DFT results

DFT (LDA) run on (11-20)-oriented Y2SiSe surface [R-3m], film 8.1 angstroms in thickness finished: calculated band gap = 0.00 eV
DFT-PBEsol run on intermetallic Sc3Ru2NiSn3, slab cut parallel to the (10-10) plane, ca. 13 Å thick, in the ordered crystal's own setting, outermost Sc sites occupied by Lu finished: calculated band gap = 0.00 eV
DFT-HSE06 run on WMo2Al8 [C2/m], (100) surface, 4.5 Å film finished: calculated band gap = 0.00 eV
DFT-PBEsol run on (10-11)-oriented intermetallic Ag4In surface [R-3m], film 5.1 angstroms in thickness finished: calculated band gap = 0.00 eV
HISS+SOC run on (11-20)-oriented caesium tribromide surface [R-3m], film 16.0 angstroms in thickness finished: calculated band gap = 3.48 eV
DFT-HSE06 run on zirconium palladium antimonide ZrPd2Sb [P63/mmc] finished: calculated band gap = 0.00 eV
BLYP run on Fe2Co2Pd4As3P [Fmm2] finished: calculated band gap = 0.00 eV
HISS run on (100)-oriented intermetallic NbWMo4 surface [Cmm2], film 4.7 angstroms in thickness finished: calculated band gap = 0.00 eV
DFT-HSE06 run on intermetallic TiNbMoAl [P4mm] finished: calculated band gap = 0.00 eV
HSE03 run on Pb2OPo [P4/nmm] finished: calculated band gap = 0.82 eV
HSE12s run on intermetallic Sr3Mg2Au3Sn [Amm2] finished: calculated band gap = 0.00 eV
DFT-r2SCAN run on (10-10)-oriented intermetallic Sc3RhAl3Sn2 surface [P-62m], film 6.0 angstroms in thickness finished: calculated band gap = 0.00 eV
DFT-HSE06 run on In3GaN4 [I-42m] finished: calculated band gap = 0.94 eV
HISS run on CdZnSSe [Pmn21] finished: calculated band gap = 2.66 eV [lab value: Cd0.5Zn0.5S0.5Se0.5 (wurtzite, P63mc): band gap = 2.43 eV (film, 300 K, optical transmission)]
RS-DDH run on HgInTeI [P3m1] finished: calculated band gap = 1.52 eV
PBEsol+DMFT run on TiRuFeAl [F-43m] finished: calculated band gap = 0.00 eV